First-principles data

compound & symmetry & system & functional & remark & result & lab value \\
\hline
B11 TiAu & - & +1.12% shear strain between [110] and [001] & r²SCAN & without LO-TO splitting & maximum zone-center phonon frequency (no LO-TO splitting) 288 cm-1 & - \\
Ta6Nb & R-3 & - & r²SCAN & - & wavenumber of the lowest-lying optical phonon at the Brillouin zone centre (negative if imaginary) 80.88 cm-1 & - \\
SrCaZnN2 & I4mm & - & GGA-PBEsol & - & mean atomic volume 17 Å³/atom & - \\
HfAuCuZn & #216 & - & r²SCAN & - & a-axis lattice constant 6.351 Å; crystallographic density Dx 13.08 g cm⁻³; mean distance to the closest neighbouring atom 2.750 Å & - \\
BaAu2O4 & #88 & +2.4% uniaxial strain along [001] & BEEF-vdW & - & ΔE vs. the undeformed cell 4.061 meV per atom; uniaxial stress (tension positive) 3.473 GPa & - \\
ilmenite-type ZnSnO3 & R-3 & - & rigid-ion Morse (force field) & - & mean atomic volume 11 Å³/atom & - \\
MgZn5S2Te4 & #156 & - & r²SCAN & - & electron effective mass 0.18 m_e & - \\
MgHgS2 & #122 & - & GGA-PBEsol & without LO-TO splitting & maximum zone-center phonon frequency (no LO-TO splitting) 352 cm-1 & - \\
Fr2NaBiH2F4 & I4/mmm & - & GGA-PBEsol & - & electron effective mass 0.61 m_e & - \\
SnPb2O4 & #1 & +4.5% biaxial strain in the (001) plane & PBE0 & - & calculated Eg 3.3 eV & - \\
C15b MgCu4Sn & - & - & HSEsol & - & mean atomic volume 14 Å³/atom & - \\
ZrAuGa & #216 & - & GW (G₀W₀@r²SCAN) & - & calculated Eg 0.9 eV & - \\
SiGeO4 & #9 & -0.8% biaxial strain in the (001) plane & r²SCAN & - & mean atomic volume 15 Å³/atom & - \\
CaLaTi2O6 & #155 & - & WC & - & density of states within about 0.2 eV of the Fermi energy 0.296 states/eV per atom & - \\
TaGe2 & #129 & - & PBEsol+SOC & doubtful: it includes the strain energy of another functional's geometry & formation energy from the elements -0.2 eV per atom & - \\
BaInSb & P3m1 & - & DFT-LDA & - & mean atomic volume 34 Å³/atom & - \\
KAgTe & #194 & - & SevenNet-l3i5 (machine-learned potential) & - & K0 22 GPa & - \\
half-Heusler TiIrAs & #216 & at 4 GPa & PET-OMAD-S (machine-learned potential) & - & wavenumber of the lowest-lying optical phonon at the Brillouin zone centre (negative if imaginary) 199.4 cm-1 & - \\
Y3Se2SF3 & #155 & - & GGA-PBEsol & without LO-TO splitting & maximum zone-center phonon frequency (no LO-TO splitting) 366 cm-1 & - \\
PbCrF6 & R-3 & - & SevenNet-0 (machine-learned potential) & doubtful: it relaxed to a cell whose proportions differ from the given one's by over 8% & wavenumber of the lowest-lying optical phonon at the Brillouin zone centre (negative if imaginary) 62.84 cm-1 & - \\
TaRhCo4 & #216 & - & r²SCAN+rVV10 & - & density of states within about 0.2 eV of the Fermi energy 1.038 states/eV per atom; spin polarization near EF -56.00 %; maximum spin magnetic moment on a single atom 1.858 μB & - \\
InGa2Al3As6 & P3m1 & - & DFT-LDA & - & mean atomic volume 23 Å³/atom & - \\
In3Al3P2Sb4 & P3m1 & - & N12 & - & formation energy from the elements -0.1 eV per atom & - \\
Ti2RuRh & #225 & - & GGA-PBEsol & - & K0 221 GPa & - \\
NaInS2 & #164 & - & DFT-LDA & - & calculated Eg^dir 2.052 eV & - \\
Ga2IClBr4 & #1 & - & r²SCAN+D3(BJ) & - & electron effective mass 0.95 m_e & - \\
CsSnP & R3m & - & DFT-LDA & - & directionally averaged hole effective mass (harmonic mean) 0.293 m_e & - \\
CsK2Ag3Sb2 & R-3m & - & GGA-PBEsol & doubtful & directionally averaged hole effective mass (harmonic mean) 0.431 m_e & - \\
Mo2B & #162 & - & GGA-PBEsol & - & K0 271 GPa & Mo2B (I4/mcm): bulk modulus 310 GPa (powder, XRD in a diamond anvil cell to 40 GPa) \\
Ca5VO6 & #12 & +2% uniaxial strain along [010] & r²SCAN+D3(BJ) & not the ground state & net magnetic moment μ 0.2 Bohr magnetons per atom & - \\
RbSiH2 & #5 & +2% biaxial strain in the (100) plane & r²SCAN & - & wavenumber of the lowest-lying optical phonon at the Brillouin zone centre (negative if imaginary) 54.43 cm-1; one-third of the trace of the high-frequency dielectric tensor 3.140; direction-averaged n(0) 1.772 & - \\
NaScCuAgCl6 & R3 & - & MACE-MPA-0 (machine-learned potential) & - & mean atomic volume 25 Å³/atom & - \\